First-principles data

We ran r²SCAN+rVV10 on cubic boron monoarsenide and found that its volume is 13.6 Å³ per atom. Measurements on it find a volume of 13.63 Å³/atom (diffraction).

We ran r²SCAN+U on CaV5O7 in P21, #4 and found that its free energy of adsorbed OH is -0.70 eV, its overpotential of oxygen evolution is 1.89 V, its free energy of the step from OH to O is -0.01 eV and its distance from 1.6 eV of the free energy of the step from OH to O is 1.61 eV.

We ran r²SCAN on Ba7Sr8CuO16 (20-3) in C2/m, #12 and found that its surface energy is 0.58 J/m².

We ran r²SCAN (on a learned potential's structures, which DFT didn't relax again where its forces were small, with any size correction from that potential's own relaxations) on Mg2ZnO3 in Immm, #71 (ion: Cu, by: interstitial, directions: 1) and found that its migration barrier for interstitial Cu along the easiest path is 1.09 eV.

We ran HSE06 on triclinic cupric tungstate and found that its bulk modulus in HSE06 is 99 GPa, its shear modulus in HSE06 is 53 GPa and its Young's modulus in HSE06 is 135 GPa. Experimentally, CuWO4 (P-1) has a bulk modulus of 139 GPa.

When Rb3ReN3 in P21/c, #14 is calculated with HSE06, the computed least direct gap is 2.45 eV.

When a neutral vacancy on the O sublattice (V_O) in strontium tellurate in Pbcn, #60 (O-rich) is calculated with PBE0, the defect formation energy is 2.07 eV.

We ran r²SCAN+rVV10 on Bi3SiS6 (010) in Cmc21, #36 and found that its surface energy is 0.24 J/m².

We ran r²SCAN+rVV10 on KBa3Ga5Se10Cl2 in P1 and found that its net moment is 0.00 μB per atom.

When La3Pt4In7 in C2/m, #12 is calculated with r²SCAN+rVV10, the density is 10.40 g/cm³, the energy above competing phases is 10 meV/atom, the cohesive energy is 4.86 eV/atom and the states at Fermi level is 0.48 per eV per atom.

We ran HSE06 on Cu2InGaSeS3 in P1 and found that its complexity factor of the holes in HSE06 is 1.7, its hole mass in HSE06, in the lightest direction is 0.48 mₑ, its hole mass in HSE06, in the heaviest direction is 1.56 mₑ, its least vertical distance from the holes' band to the next, near its edge, in HSE06 is 0.02 eV, its assured complexity factor of the holes in HSE06 is 1.7 and its assured density-of-states mass of the holes in HSE06 is 1.16 mₑ.

When Ba2Mn(AsO4)2 in P21/c, #14 is calculated with r²SCAN+U, the bulk modulus is 61 GPa.

When iron(III) arsenate in Pnma, #62 is calculated with r²SCAN+U, the largest atomic moment is 3.96 μB, the magnetisation is 0.00 T and the lead of parallel spins over the best other order is -36 meV per magnetic atom. As measured, FeAsO4 (P21/c) has an ordered moment of 4.01 μB (for Fe, 4.2 K, time-of-flight neutron powder diffraction).

We ran r²SCAN on long-period superstructure epsilon-Cu3Sn and found that its energy of formation is 0.03 eV per atom. In the lab, Cu3Sn (phase not stated) shows a formation enthalpy of -8 kcal/mol (298 K).

When Pd5PbP (113) in P4/mmm, #123 is calculated with r²SCAN, the surface energy is 1.16 J/m².

When Li4TiS4 in I-42m is calculated with r²SCAN+rVV10, the bulk modulus is 29 GPa.

When FeCo3B4 in Pm, #6 is calculated with PBEsol, the volume is 7.6 Å³ per atom.

When silicon monotelluride in R3m, #160 is calculated with r²SCAN+rVV10, the volume is 24.7 Å³ per atom.

We ran G₀W₀@r²SCAN (with r²SCAN's spin-orbit coupling added) on Ag2ZnGeTe4 in I-4, #82 and found that its computed least direct gap by G0W0 with spin-orbit coupling is 0.71 eV and its computed excess of the least direct gap over the band gap by G0W0 with spin-orbit coupling is 0.00 eV.

We ran r²SCAN on K4CdP2 in R-3m, #166 and found that its computed band gap is 1.17 eV.

When AgCdGaTe3 in I-42d is calculated with derived from HSE06, and from the study of doping limits (r²SCAN+rVV10, against HSE06's band edges), the span between the two doping limits is 0.63 eV.

When ZnBe2Te3 in Cc, #9 is calculated with r²SCAN, the electron mass in the lightest direction is 0.27 mₑ, the electron mass in the heaviest direction is 1.48 mₑ, the electrons' distance to the next band at their edge is 0.45 eV, the electrons' least distance to the next band, among the states near their edge is 0.20 eV, the distance from the electrons' edge to the other spin's is 0.00 eV and the hole mass in the lightest direction is 0.37 mₑ.

When Sc6F in P-31m is calculated with r²SCAN (remark: the magnetic order is undecided), the net moment is 0.34 μB per atom.

We ran the study of adsorption in HSE06 (starting from r²SCAN's structures) on TiW7 (110) in Im-3m, #229 and found that its adsorption energy of CO by HSE06 is -2.595 eV.